Simulation summary

According to PBE, Ga4SbAs2P [P-42m] has a lattice constant a of 5.816 Å, a lattice constant c of 5.794 Å, a density of 4.927 g/cm³, a mean distance to the nearest neighbour of 2.478 Å, a shortest distance from As to its first shell of neighbours of 2.507 Å and a longest distance from As to its first shell of neighbours of 2.507 Å.
According to PBEsol, ordered Zr0.5Ti0.5Ir2 [F-43m] has a lattice constant a of 7.279 Å, a density of 15.64 g/cm³ and a mean distance to the nearest neighbour of 2.718 Å.
According to PBEsol, ordered Ga0.25Al0.75N [Cm] (-0.5% biaxial strain parallel to (001)) has a lattice constant a of 11.39 Å, a lattice constant b of 3.115 Å, a lattice constant c of 5.425 Å, a density of 4.040 g/cm³, a mean distance to the nearest neighbour of 1.893 Å and a shortest distance from Al to its first shell of neighbours of 1.881 Å.
According to PBE, Mn2AlB2 MAB phase [Cmmm] (no spin) has a lattice constant a of 2.892 Å, a lattice constant b of 11.06 Å, a lattice constant c of 2.820 Å, a density of 5.833 g/cm³ and a mean distance to the nearest neighbour of 2.006 Å. In experiments on Mn2AlB2 (Cmmm), a = 2.92, b = 11.061, c = 2.896 Å (powder XRD, on the paper's own axes).
According to PBE, In2AlP2As [P3m1] (-1.5% biaxial strain parallel to (0001)) has a lattice constant a of 4.099 Å, a lattice constant c of 10.26 Å, a density of 4.378 g/cm³, a mean distance to the nearest neighbour of 2.478 Å, a shortest distance from P to its first shell of neighbours of 2.372 Å and a longest distance from P to its first shell of neighbours of 2.566 Å.
According to PBEsol, InNaO [P4/mmm] (+2.25% biaxial strain parallel to (110)) has a lattice constant a of 3.364 Å, a lattice constant c of 4.545 Å, a density of 4.969 g/cm³, a mean distance to the nearest neighbour of 2.294 Å, a shortest distance from Na to its first shell of neighbours of 2.337 Å and a longest distance from Na to its first shell of neighbours of 2.420 Å.
According to PBEsol, a sheet of WMoTe4 has a lattice constant a of 3.494 Å, a lattice constant b of 6.052 Å, a mean distance to the nearest neighbour of 2.706 Å, a height between the outermost atoms of 3.613 Å, a shortest distance from W to its first shell of neighbours of 2.709 Å and a longest distance from W to its first shell of neighbours of 2.711 Å.
At the PBE level, D023 MnPd3 shows a lattice constant a of 3.933 Å, a lattice constant c of 15.67 Å, a density of 10.26 g/cm³ and a mean distance to the nearest neighbour of 2.767 Å. Measurements on it find a = 3.87 Å (long-period Cu3Au-type superlattice, powder, neutron diffraction).